WNb3Si3Ge (Pm, No. 6)
functional: PBEsol
mass per unit volume: 8.215 g/cm3
mean distance to the closest neighbouring atom: 2.583 angstrom
unit-cell parameter a: 5.475 angstrom
unit-cell edge length b: 2.948 angstrom
cell length c: 7.759 angstrom
β (conventional cell): 90.14 °

GaAl3P3Sb (Pmm2)
functional: r2SCAN
mass per unit volume: 3.374 g/cm3
mean distance to the closest neighbouring atom: 2.420 angstrom
unit-cell parameter a: 3.990 angstrom
unit-cell edge length b: 3.992 angstrom
cell length c: 11.29 angstrom
average distance from the Sb site to its 4 nearest neighbors: 2.596 angstrom

CaZn5O6 (P31m, No. 157)
functional: r2SCAN
mass per unit volume: 5.095 g/cm3
mean distance to the closest neighbouring atom: 1.983 angstrom
unit-cell parameter a: 5.762 angstrom
cell length c: 5.248 angstrom
average distance from the Ca site to its 4 nearest neighbors: 2.236 angstrom

Ba3Sc2ZrS9 (P-3m1, No. 164)
functional: r2SCAN
mass per unit volume: 3.876 g/cm3
mean distance to the closest neighbouring atom: 2.706 angstrom
unit-cell parameter a: 7.084 angstrom
cell length c: 8.692 angstrom
average bond length from S to its 2 closest atoms: 2.506 angstrom

NaGaI4 (I-4, No. 82)
functional: r2SCAN
mass per unit volume: 3.548 g/cm3
mean distance to the closest neighbouring atom: 2.661 angstrom
unit-cell parameter a: 7.246 angstrom
cell length c: 10.70 angstrom
average distance from the Na site to its 4 nearest neighbors: 3.115 angstrom

ZrPtPd2 (P4/mmm, No. 123)
functional: r2SCAN
mass per unit volume: 12.89 g/cm3
mean distance to the closest neighbouring atom: 2.818 angstrom
unit-cell parameter a: 3.985 angstrom
cell length c: 4.048 angstrom
average distance from the Zr site to its 12 nearest neighbors: 2.833 angstrom

Co8Al3C (P422, No. 89)
functional: r2SCAN
mass per unit volume: 6.930 g/cm3
mean distance to the closest neighbouring atom: 2.211 angstrom
unit-cell parameter a: 5.287 angstrom
cell length c: 4.838 angstrom
average distance from the Co site to its 12 nearest neighbors: 2.572 angstrom

YAu2Cd (Fm-3m)
functional: PBEsol
mass per unit volume: 12.28 g/cm3
mean distance to the closest neighbouring atom: 2.968 angstrom
unit-cell parameter a: 6.854 angstrom
average distance from the Y site to its 8 nearest neighbors: 2.968 angstrom

ZnGa2Se2Te2 (P1, No. 1)
functional: r2SCAN
mass per unit volume: 5.333 g/cm3
mean distance to the closest neighbouring atom: 2.497 angstrom
unit-cell parameter a: 5.761 angstrom
unit-cell edge length b: 5.834 angstrom
cell length c: 6.967 angstrom
average bond length from Se to its 3 closest atoms: 2.454 angstrom

PdCu3 (P6_3/mmc, No. 194)
functional: r2SCAN
mass per unit volume: 9.963 g/cm3
mean distance to the closest neighbouring atom: 2.559 angstrom
unit-cell parameter a: 5.203 angstrom
cell length c: 4.223 angstrom
shortest Pd nearest-neighbor distance: 2.602 angstrom

Ti2Al (Immm)
functional: r2SCAN
mass per unit volume: 4.125 g/cm3
mean distance to the closest neighbouring atom: 2.807 angstrom
unit-cell parameter a: 2.951 angstrom
unit-cell edge length b: 3.786 angstrom
cell length c: 8.845 angstrom
average distance from the Al site to its 12 nearest neighbors: 2.858 angstrom

SrAl2S4 (Cccm, No. 66)
functional: r2SCAN
mass per unit volume: 2.702 g/cm3
mean distance to the closest neighbouring atom: 2.376 angstrom
unit-cell parameter a: 5.937 angstrom
unit-cell edge length b: 10.55 angstrom
cell length c: 10.59 angstrom
average distance from the S site to its 2 nearest neighbors: 2.263 angstrom

ScAsS2 (P1)
functional: PBEsol
mass per unit volume: 3.346 g/cm3
mean distance to the closest neighbouring atom: 2.401 angstrom
unit-cell parameter a: 3.687 angstrom
unit-cell edge length b: 6.405 angstrom
cell length c: 8.004 angstrom
average distance from the As site to its 4 nearest neighbors: 2.606 angstrom

Zn4S3Se (I4/mmm)
functional: r2SCAN
mass per unit volume: 5.374 g/cm3
mean distance to the closest neighbouring atom: 2.529 angstrom
unit-cell parameter a: 5.132 angstrom
cell length c: 10.24 angstrom
average distance from the Zn site to its 6 nearest neighbors: 2.565 angstrom

PbSe (R-3m, No. 166)
functional: r²SCAN+rVV10
mass per unit volume: 7.487 g/cm3
mean distance to the closest neighbouring atom: 2.803 angstrom
unit-cell parameter a: 4.133 angstrom
cell length c: 25.74 angstrom
average distance from the Pb site to its 3 nearest neighbors: 2.803 angstrom
measured: PbSe (rock salt, Fm-3m): density 8.26 g/cm³

VTe2 (P6_3mc, No. 186)
functional: rVV10
mass per unit volume: 6.310 g/cm3
mean distance to the closest neighbouring atom: 2.741 angstrom
unit-cell parameter a: 3.728 angstrom
cell length c: 13.39 angstrom
average distance from the Te site to its 3 nearest neighbors: 2.741 angstrom

PtSe2I6 (P-1, No. 2)
functional: rVV10
mass per unit volume: 5.628 g/cm3
mean distance to the closest neighbouring atom: 2.624 angstrom
cell length c: 10.15 angstrom
mean radius of the first coordination shell around the iodine site: 2.695 angstrom

Pt4SiP (R-3m, No. 166)
functional: r2SCAN
mass per unit volume: 15.00 g/cm3
mean distance to the closest neighbouring atom: 2.467 angstrom
unit-cell parameter a: 4.033 angstrom
cell length c: 19.79 angstrom
mean radius of the first coordination shell around the platinum site: 2.633 angstrom

Mg4Te3Se (Pmm2)
functional: r2SCAN
mass per unit volume: 3.654 g/cm3
mean distance to the closest neighbouring atom: 2.694 angstrom
unit-cell parameter a: 4.481 angstrom
unit-cell edge length b: 8.984 angstrom
cell length c: 6.309 angstrom
average bond length from Te to its 4 closest atoms: 2.788 angstrom

Cs2SiP2 (Ibam, No. 72)
functional: r2SCAN
mass per unit volume: 3.535 g/cm3
mean distance to the closest neighbouring atom: 2.772 angstrom
unit-cell parameter a: 7.550 angstrom
unit-cell edge length b: 14.30 angstrom
cell length c: 6.194 angstrom
average distance from the Si site to its 4 nearest neighbors: 2.283 angstrom
measured: a = 14.127, b = 7.462, c = 6.196 Å (published cell from J. Less-Common Met. 175, on the paper's own axes)

CuGeBi (F-43m, No. 216)
functional: PBEsol
mass per unit volume: 9.008 g/cm3
mean distance to the closest neighbouring atom: 2.744 angstrom
unit-cell parameter a: 6.337 angstrom
average distance from the Ge site to its 4 nearest neighbors: 2.744 angstrom

ZrMn2As2 (I4/mmm)
functional: r2SCAN
mass per unit volume: 7.021 g/cm3
mean distance to the closest neighbouring atom: 2.576 angstrom
unit-cell parameter a: 3.714 angstrom
cell length c: 12.03 angstrom
average distance from the Mn site to its 4 nearest neighbors: 2.481 angstrom

MgCuZn (Pm, No. 6)
functional: PBEsol
mass per unit volume: 5.786 g/cm3
mean distance to the closest neighbouring atom: 2.574 angstrom
unit-cell parameter a: 4.397 angstrom
unit-cell edge length b: 3.052 angstrom
cell length c: 6.871 angstrom
β (conventional cell): 107.5 °

V3NbN4 (I4/mmm, No. 139)
functional: r2SCAN
mass per unit volume: 6.789 g/cm3
mean distance to the closest neighbouring atom: 2.069 angstrom
unit-cell parameter a: 4.203 angstrom
cell length c: 8.356 angstrom
average distance from the V site to its 6 nearest neighbors: 2.091 angstrom